GaLiK2F6 (Fm-3m, No. 225) by HSE06 → calculated smallest valence-to-conduction band separation at the same k-point 9.03 eV, calculated band gap in the presence of spin-orbit coupling 9.02 eV
Na4Li5B3O9 (C2/c, No. 15) by HSE06 → calculated smallest valence-to-conduction band separation at the same k-point 5.83 eV
CaSiAs2 (I-42d, No. 122) by HSE06 → calculated smallest valence-to-conduction band separation at the same k-point 2.08 eV
Ni5Li4O10 (P-1, No. 2) by r²SCAN → calculated smallest valence-to-conduction band separation at the same k-point 0.62 eV
YCsTe3O8 (R-3, No. 148) by HSE06 → calculated smallest valence-to-conduction band separation at the same k-point 4.69 eV
Cu2TeS (Pca21, No. 29) by HSE06 → calculated smallest valence-to-conduction band separation at the same k-point 0.81 eV
orthorhombic MgGeN2 (Pna21, No. 33) by HSE06 → calculated smallest valence-to-conduction band separation at the same k-point 4.11 eV, calculated band gap in the presence of spin-orbit coupling 4.11 eV; vs expt.: MgGeN2 (Pna21): band gap 4.28 eV (film, optical transmittance)
Mg3BO5H2F (Pm, No. 6) by HSE06 → calculated smallest valence-to-conduction band separation at the same k-point 5.87 eV